First-principles data

| Formula | Symmetry | System | experiment | Functional | Remark | Result |
|---|---|---|---|---|---|---|
| magnesium tin nitride (MgSnN₂) | P6̄m2 | - | - | PET-OMat-S (machine-learned potential) | without LO-TO splitting | highest zone-center phonon 553 cm-1 |
| antifluorite lithium telluride | - | 1 GPa | Li2Te (Fm-3m) at ambient pressure: volume = 22.93 Å³/atom (diffraction) | PBE | - | volume 22.9 Å³/atom |
| ordered InP₀.₅As₀.₅ | Pm | Pm configuration, 44% heteroatomic pairs | - | PET-OMAD-S (machine-learned potential) | - | shear modulus (Hill average) 27.92 GPa; Young's modulus (Hill average) 72.34 GPa; Poisson's ratio (Hill average) 0.295; Vickers hardness (empirical estimate) 4.216 GPa; longitudinal speed of sound in a polycrystal 4.300 km/s; transverse speed of sound in a polycrystal 2.317 km/s |
| NbWSe₄ | Cmmm | - | - | PBEsol | - | volume 21.7 Å³/atom |